Calculated properties

Compound; Symmetry; System; Functional; Remark; Theoretical VBM–CBM gap [eV]; observed
VZn2Al; P4/mmm; -2% biaxial strain in the (100) plane; r2SCAN meta-GGA; -; 0.00; -
SnCN2; R-3m; -; HSE06@PBE; -; 0.98; -
AlIn3N4; Pm, no. 6; -; HSE06@PBE; -; 1.34; -
As2Se3; C2/m, no. 12; +2% equibiaxial strain in (100), other strain components zero; HSE06@PBE; -; 0.93; unstrained As2Se3 (amorphous): optical gap = 1.8 eV (approximate)
M'-TaYO4; P2/c, no. 13; -; DFT (PBE); -; 4.03; optical gap = 5.1 eV (at an unstated temperature, from absorption and luminescence, on a powder)
BiScSe2Te; -; sheet; HSE06 hybrid DFT; -; 2.04; -
Zn2GeSiN4; P21, no. 4; sheared by +2.25% between the [001] and [010] axes; r2SCAN meta-GGA; -; 3.16; -
MoWN2; P-3m1, no. 164; biaxial ε∥ = +0.8%, (10-10) plane; WC; -; 0.00; -
Hf3Si4C3Ge4; R3m, no. 160; -; rVV10; -; 0.00; -
VAsBr; P3m1; -1% uniaxial strain along [1-100]; PBE+D3(BJ); -; 0.00; -
Nb2CN; P4/mmm, no. 123; sheared by +4.5% between the [001] and [110] axes; optB88-vdW; -; 0.00; -
GaInPAs; R3m, no. 160; +2.4% equibiaxial strain in (0001), other strain components zero; DFT (PBEsol); -; 0.00; -
SbNbF8; Cmmm, no. 65; -; PBE0@PBE; -; 4.43; -
Nb2LiKO6; R3m, no. 160; -; DFT (PBE); -; 2.10; -
wurtzite ZnS; -; uniaxial [0001] strain of +2.25%, laterally clamped; GW (G₀W₀@PBEsol); -; 3.20; unstrained ZnS (2H, P63mc): band gap = 3.91 eV (2 K, gap at Gamma)
NiPtFe2; Cmmm, no. 65; biaxial ε∥ = -2%, (010) plane; DFT (PBEsol); -; 0.00; -
SnSi4C3Ge2; R3m, no. 160; -; TPSS; -; 0.00; -
MgKCsSe2; P-4m2, no. 115; cell parameters taken from CsKMgTe2; PBE0@PBE; -; 2.53; -
W2Re2SeTe7; P3m1; -; r2SCAN meta-GGA; -; 0.00; -
WLaMgKO6; F-43m, no. 216; -; DFT (PBE); -; 2.57; -
W2S3Se; P3m1, no. 156; biaxial ε∥ = -0.5%, (0001) plane; GW (G₀W₀@PBE); doubtful; 1.30; -
Ca6N2PAs; P4/mmm, no. 123; -; DFT (PBEsol); -; 0.65; -
CuAu-ordered GaInSb2; -; -; optB88-vdW; -; 0.00; Ga0.5In0.5Sb (alloy, F-43m): band gap = 0.34 eV
CuAlCr2Se6; R3; -; HSE06 hybrid DFT; -; 0.00; -
NiPS3; C2/m, no. 12; biaxial ε∥ = +0.5%, (001) plane; HSE06 hybrid DFT; -; 2.63; unstrained NiPS3 (monoclinic, C2/m): optical gap = 1.6 eV
HfZrO4; P4/mmm, no. 123; cell parameters taken from ZrTiO4; HSE06 hybrid DFT; -; 5.16; -
Ga2PAs; P3m1, no. 156; -; GW (G₀W₀@LDA); -; 1.26; Ga2PAs (alloy, F-43m): band gap = 2.0 eV (300 K)
orthorhombic TiNiSi; Pnma; -; RPBE; -; 0.00; -
kesterite SnZnCu2S4; -; biaxial ε∥ = +0.8%, (001) plane; DFT (PBEsol); doubtful: the gap is so narrow that the bands may be crossed or inverted; 0.09; -
AlIn2AsSb2; Imm2, no. 44; biaxial ε∥ = -4.5%, (001) plane; r2SCAN meta-GGA; -; 0.17; -
CdZn2Mg3Se6; P31m, no. 157; -; DFT (PBE); -; 1.59; -
Si4CGe3; Amm2, no. 38; -0.8% [010] uniaxial strain; GFN1-xTB (tight binding); -; 0.00; -